{"formula": "barium zirconate", "sg": "P6_3/mmc", "xc": "GGA-PBEsol", "theoretical band gap [eV]": 3.1, "experiment": "BaZrO3 (cubic perovskite, Pm-3m): band gap = 5.3 eV"}
{"formula": "MgAgAl", "sg": "Imma", "xc": "r²SCAN", "theoretical band gap [eV]": 0.0}
{"formula": "fluorite-type lanthanum dihydride", "sg": "Fm-3m", "xc": "optPBE-vdW", "theoretical band gap [eV]": 0.0, "experiment": "band gap = 0 eV (a metal, no gap)"}
{"formula": "MgHg2ZnSeTe3", "sg": "Cm", "xc": "HISS", "theoretical band gap [eV]": 1.1}
{"formula": "TaNbCo4Al6", "sg": "I4/mmm", "case": "-0.5% biaxial strain in the (100) plane", "xc": "HSE", "theoretical band gap [eV]": 0.0}
{"formula": "potassium hexafluorogermanate", "sg": "Fm-3m", "xc": "r²SCAN", "theoretical band gap [eV]": 7.3}
{"formula": "Ba3SrO4", "sg": "Pm-3m", "xc": "HSE03", "theoretical band gap [eV]": 3.2}
{"formula": "AlBN2", "sg": "P-4m2", "case": "at 2 GPa", "xc": "DD-RSH-CAM", "theoretical band gap [eV]": 4.8}
{"formula": "kyawthuite (SbBiO4)", "sg": "C2/c", "xc": "HSE", "theoretical band gap [eV]": 3.8}
{"formula": "Al2CO", "sg": "P-4m2", "xc": "GGA-PBEsol", "theoretical band gap [eV]": 0.9}
{"formula": "β-tin", "sg": "I4_1/amd", "case": "under uniaxial strain of -3.6% in the [100] direction, other dimensions fixed", "xc": "r²SCAN", "theoretical band gap [eV]": 0.0, "experiment": "unstrained Sn (I41/amd): band gap = 0 eV (a metal, no gap)"}
{"formula": "RbMgAsCl6", "sg": "P312", "xc": "GW (G₀W₀@r2SCAN)", "theoretical band gap [eV]": 5.8}